Calculated properties

Crystal  Symmetry  System  experiment  Theory  Remark  Result
C<sub>9</sub>H<sub>7</sub>P<sub>3</sub>  P-1  under biaxial strain of -1% in the (001) plane  -  r2SCAN+D3(BJ)  -  volume 13 Å³/atom
Ti<sub>2</sub>W<sub>5</sub>  Fmmm  -  -  PET-OMat-S (machine-learned potential)  -  shear modulus (Hill average) 78.09 GPa; Young's modulus (Hill average) 209.9 GPa; Poisson's ratio (Hill average) 0.344; longitudinal speed of sound in a polycrystal 4.700 km/s; transverse speed of sound in a polycrystal 2.292 km/s; elastic Debye temperature 303.0 K
CoAg<sub>3</sub>  Pm-3m  -  -  PBEsol  doubtful  mean Fermi velocity 1.888 10⁵ m/s; spin polarisation near the Fermi level -77.51 %
LaY<sub>3</sub>Si<sub>4</sub>  Amm2  ordering with Amm2 symmetry, 50% of pairs unlike  -  HSE06  doubtful: it includes the strain energy of another functional's geometry  energy relative to the Amm2 order with 39% unlike pairs -24.17 meV/atom
CH<sub>3</sub>F<sub>2</sub>NOS  P-1  under biaxial strain of +2% in the (100) plane  -  HISS  -  computed smallest direct gap 7.950 eV
TaWS2Te2  P3m1  -  -  LDA  -  density of states within about 0.4 eV of the Fermi level 0.499 states/eV per atom
Mg<sub>2</sub>In<sub>3</sub>MnS<sub>8</sub>  R-3m  -  -  r2SCAN  -  lattice constant a 7.582 Å; lattice constant c 18.33 Å; density 3.846 g/cm³; mean distance to the nearest neighbour 2.489 Å
Ti4CrN5  I4/mmm  -  -  SCAN+rVV10  doubtful: it includes the strain energy of another functional's geometry  energy of formation -1.8 eV/atom
Ti<sub>2</sub>Ag<sub>3</sub>  P4/nmm  -  -  SCAN+rVV10  -  net moment 0.1 μB/atom
TaV<sub>3</sub>Co<sub>4</sub>Ge<sub>4</sub>  Pm  -  -  r2SCAN  -  energy of formation -0.3 eV/atom
BeK<sub>2</sub>SiTeSe<sub>3</sub>  P1  -  -  PBEsol  -  hole mass (harmonic mean over directions) 0.589 m_e
silver orthovanadate (Ag<sub>3</sub>VO<sub>4</sub>)  I-42m  -  Ag3VO4 (C2/c): volume 14.55 Å³/atom (153 K, diffraction)  MS1  -  volume 16 Å³/atom
C<sub>13</sub>H<sub>6</sub>S<sub>12</sub>  P-1  -  -  HSEsol  -  computed band gap 1.6 eV
tetragonal Mo5Si3  I4/mcm  -  -  r2SCAN  -  density of states within about 0.4 eV of the Fermi level 0.610 states/eV per atom
Sc<sub>5</sub>In<sub>3</sub>  I4/mmm  -  -  PBEsol  -  density of states within about 0.2 eV of the Fermi level 1.314 states/eV per atom; energy relative to the P4/mmm structure -2.23 meV/atom
YNi<sub>4</sub>B  P6/mmm  under biaxial strain of +1% in the (0001) plane  -  r2SCAN  -  density of states within about 0.4 eV of the Fermi level 0.575 states/eV per atom; energy relative to the unstrained cell 2.301 meV/atom; mean in-plane stress, positive in tension 3.123 GPa